DFT results

crystal; space group; system; method; remark; result; measured
LiSrAlF6; P-31c; -; HSE06; -; formation energy -3.74 eV/atom; -
AgBiP2Se6; R-3; -; MS2; -; "lattice constant a 6.668 Å; lattice constant c 42.345 Å"; a = 6.644, c = 39.636 Å (powder X-ray diffraction)
CdI2-type VCl2; P-3m1, no. 164; -; revPBE+D3; -; calculated band gap 1.55 eV; -
Na2Ti3O7; P21/m, no. 11; -; r²SCAN; -; highest phonon at Γ with LO-TO splitting 955 cm⁻¹; -
InSb2S4Cl; C2/m, no. 12; -; r²SCAN; -; volume 25.2 Å³/atom; volume = 24.32 Å³/atom (293 K, diffraction)
OsO4; C2/c, no. 15; -; PBE; -; formation energy -1.04 eV/atom; formation enthalpy = -94.2 kcal/mol (yellow, 298 K)
Sn4As3; R-3m; -; PBE0; the same as without the splitting, since it is a metal in PBE0; highest phonon at Γ with LO-TO splitting 180 cm⁻¹; -
K3B6O10Br; R3m, no. 160; -; r²SCAN+rVV10; -; formation energy -2.57 eV/atom; -
EuF2; Fm-3m, no. 225; -; r²SCAN+rVV10; -; lattice constant a 5.775 Å; a = 5.84 Å (fluorite, nearest to 1:2 stoichiometry obtained, may contain some trifluoride)
B32 LiAl; -; -; AM05; -; lattice constant a 6.318 Å; a = 6.38 Å (δ, precipitate in Al-Li alloys)
phenakite (Be2SiO4); -; -; r²SCAN0; -; static dielectric constant 5.7; static permittivity = 6.21 (phenakite)
Bi12GeO20; I23, no. 197; -; AM05; -; bulk modulus 54 GPa; bulk modulus = 63.3 GPa
BaV2O6·H2O; P212121; -; r²SCAN0; -; calculated least direct gap 6.02 eV; -
beta-NaFeO2-type LiGaS2; -; -; vdW-DF3-opt2; -; "lattice constant a 6.535 Å; lattice constant b 7.827 Å; lattice constant c 6.246 Å"; a = 6.519, b = 7.872, c = 6.238 Å (diffraction, on the paper's own axes)
hexagonal Pd2Ge; P-62m; -; r²SCAN0; -; "lattice constant a 6.638 Å; lattice constant c 3.470 Å"; a = 6.712, c = 3.408 Å (Fe2P type)
AuSe; C2/m, no. 12; -; PET-MAD (a learned potential that was trained on r²SCAN), at its own relaxed structure and not DFT's; -; volume 24.2 Å³/atom; volume = 23.02 Å³/atom (diffraction)
AlB2-type CrB2; -; -; B3LYP; -; Debye temperature 1003 K; Debye temperature = 690 K (calorimetric, low temperature, acoustic modes only convention, low-temperature heat capacity)
MoI2; Cmce, no. 64; -; r²SCAN+U+rVV10; -; formation energy -0.13 eV/atom; formation enthalpy = -105 kJ/mol
CoCO3; R-3c; -; vdW-DF2; -; bulk modulus 111 GPa; bulk modulus = 125 GPa
C15 HoPt2; -; -; MS2; -; lattice constant a 7.556 Å; a = 7.591 Å (powder X-ray diffraction)
Cs3Bi2I6Cl3; P-3m1, no. 164; -; revPBE+D3; -; calculated band gap 2.08 eV; optical gap = 2.07 eV
marcasite-type RuSb2; -; -; r²SCAN+D4; -; volume 21.3 Å³/atom; volume = 21.05 Å³/atom (diffraction)
zinc-blende CdTe; F-43m; -; HSE06; -; static dielectric constant 10.3; static permittivity = 10.2 (zincblende, 300 K)
orthorhombic perovskite SmFeO3; -; -; HSE06+D3; "in its own antiferromagnetic order; 4f moments left out"; magnetic moment 0.00 μB/atom; saturation moment per atom = 0.0082 μB (orthoferrite, in a saturating field, weak ferromagnetic moment of canted antiferromagnet)
gamma-Ge3N4; -; -; revPBE+D3; -; bulk modulus 228 GPa; bulk modulus = 296 GPa (γ)
SiP2O7; Pa-3; -; PBEsol, harmonic, on the crystal relaxed again in that; -; highest phonon at Γ with LO-TO splitting 1328 cm⁻¹; -
zinc-blende CuI; -; -; HSEsol; -; TO phonon at Γ 137 cm⁻¹; zone-centre TO phonon = 124 cm⁻¹ (zincblende)
GdC2; I4/mmm, no. 139; -; LDA; -; volume 13.6 Å³/atom; -
Cs2NaBiCl6; Fm-3m; on the r2SCAN+rVV10 structure; an optimally tuned hybrid with spin-orbit coupling; -; calculated band gap 5.19 eV; optical gap = 3.42 eV (UV-vis absorption)
KH3Se2O6; Pbcn, no. 60; on the r2SCAN+rVV10 structure; HISS; -; calculated least direct gap 6.85 eV; optical gap = 4.9 eV (single crystal, 298 K, approximate value, optical absorption edge)
SrMgF4; P21, no. 4; on the r2SCAN structure; G0W0 from PBE; -; calculated least direct gap 11.23 eV; -
layered perovskite Sr2RuO4; I4/mmm; -; r²SCAN0; -; calculated band gap 2.55 eV; -